MACE-MPA-0 (machine-learned potential) predicts that InGa2AlO6 (space group Cm, #8) has a softest optical mode frequency at q = 0 (negative if unstable) of 86.71 cm^-1.
DFT (PBE) predicts that Fe3Co2Pt (space group P-3m1) has a formation energy per atom of 0.0 eV atom⁻¹.
DFT (PBEsol) predicts that bismuth oxyselenide (space group I4/mmm, #139) (+3.6% biaxial strain in (110), no Poisson relaxation) (remark: without LO-TO splitting) has a top zone-centre optical mode of 422 cm^-1.
DFT-LDA gives ZrTi3Nb2N6 (space group P4/mmm, #123) (+4.5% axial strain in the [100] direction) a mean density of states in a window of roughly ±0.4 eV centred on E_F of 0.466 states/eV per atom.
In experiments on ScN (Fm-3m), the volume is 11.46 Å³/atom (diffraction). DFT (PBE) predicts that scandium nitride (space group Fm-3m, #225) has a volume per atom of 12 A^3/atom.
DFT-LDA predicts that Al5GaN6 (space group P31m, #157) (-4.5% strain along [0001], no Poisson relaxation) has a calculated energy band gap of 3.9 eV.
rVV10 gives an isolated sheet of Fe2AsI (uniaxially strained in-plane by +0.5%, normal to a shortest lattice vector) (remark: doubtful) an E_vac − E_F of 5.3 eV.
DFT (PBEsol) gives W2CrMoO12 (space group Imm2, #44) (pressure: 4 GPa) a lattice parameter a of 7.330 Å, a lattice parameter b of 7.354 Å, a c-axis length of 7.834 Å, a mass per unit volume of 5.565 g/cm^3, an average nearest-neighbor distance of 1.768 Å and a shortest Mo–neighbor distance in the first coordination shell of 1.741 Å.
In the lab, unstrained AlPO4 (berlinite (trigonal), P3121) shows a = 4.943 Å. In the lab, unstrained AlPO4 (trigonal, P3121) shows a density of 2.566 g/cm³ (293 K). DFT (PBEsol) gives berlinite (AlPO4) (space group P3121) (-1.6% biaxial strain in the (0001) plane) a lattice parameter a of 4.907 Å, a c-axis length of 11.07 Å, a mass per unit volume of 2.631 g/cm^3, an average nearest-neighbor distance of 1.569 Å, a shortest Al–neighbor distance in the first coordination shell of 1.742 Å and a maximum distance from Al to its first-shell neighbors of 1.750 Å.
DFT (PBE) predicts that Tm2Mn2Ge3Si (space group Immm, #71) (remark: 4f levels left out) has a calculated E_CBM − E_VBM over the mesh k-points only (may exceed the true E_g, taken as 0 if below 0.1 eV) of 0.00 eV.
MACE-MPA-0+D3(BJ) (machine-learned potential) predicts that ordered Mg0.5Zn0.5O (space group R-3m, #166) has a shear modulus (VRH average) of 84.61 GPa, an isotropic Young's modulus in the Voigt–Reuss–Hill (VRH) scheme of 217.6 GPa and a structural energy difference relative to the Cm form of -14.18 meV atom⁻¹.
DFT (PBEsol) gives Ti5MoIr6 (space group Pm, #6) a lattice parameter a of 5.408 Å, a lattice parameter b of 4.432 Å, a c-axis length of 7.420 Å, a mass per unit volume of 14.03 g/cm^3, an average nearest-neighbor distance of 2.605 Å and a lattice angle β of the conventional cell of 97.73 °.
revPBE gives InAl2GaS6 (space group R3) (+3.6% biaxial strain in the (11-20) plane) an electron effective mass m* of 0.15 m₀.
RPBE gives FeNi2O4 (space group Fd-3m, #227) (remark: doubtful) a mean density of states in a window of roughly ±0.4 eV centred on E_F of 0.811 states/eV per atom.
DFT (PBEsol) predicts that In2AuSb (space group F-43m, #216) has a softest optical mode frequency at q = 0 (negative if unstable) of 43.45 cm^-1.
GW (G₀W₀@LDA) gives BaMg2P2 (space group P-3m1, #164) ((10-10) plane strained biaxially by -1.2%) a calculated energy band gap of 1.9 eV.
DFT-LDA predicts that GeBiSbTe4 (space group P2, #3) has a formation energy per atom of 0.0 eV atom⁻¹.
HSE06 hybrid DFT predicts that InGaPAs (space group P3m1, #156) has a calculated min. direct gap of 0.309 eV.
DFT-LDA gives Sc2Ge2S5 (space group P-3m1, #164) a calculated min. direct gap of 0.897 eV.
MACE-MPA-0 (machine-learned potential) gives ZB indium arsenide ((001) plane strained biaxially by -1.5%) an E_strained − E_unstrained of 2.290 meV atom⁻¹ and an average in-plane stress (tensile positive) of -0.830 GPa.
DFT (PBEsol) gives ScBSb2 (space group Amm2, #38) a volume per atom of 21 A^3/atom.
rev-vdW-DF2 gives hexagonal GST-147 (space group P-3m1, #164) a volume per atom of 32 A^3/atom.
DFT-LDA gives an isolated sheet of molybdenum ditelluride (+2% in-plane biaxial strain) (remark: without LO-TO splitting) a top zone-centre optical mode of 298 cm^-1.
DFT (PBE) gives ordered Si0.5Ge0.5 (space group P-6m2, #187) (pressure: 1.5 GPa) (remark: doubtful: the gap is so narrow that the bands may be crossed or inverted) a calculated min. direct gap of 0.221 eV.